formula & space group & method & volume [Å³/atom] & experiment \\
\hline
Bi$_4$SeS$_5$ & P2$_1$/m & DFT-PBEsol & 24.8 & - \\
Fe (iron) & Fm$\bar{3}$m & MEAM (force field) & 11.3 & Fe (Im-3m): volume 11.84 Å³/atom (diffraction) \\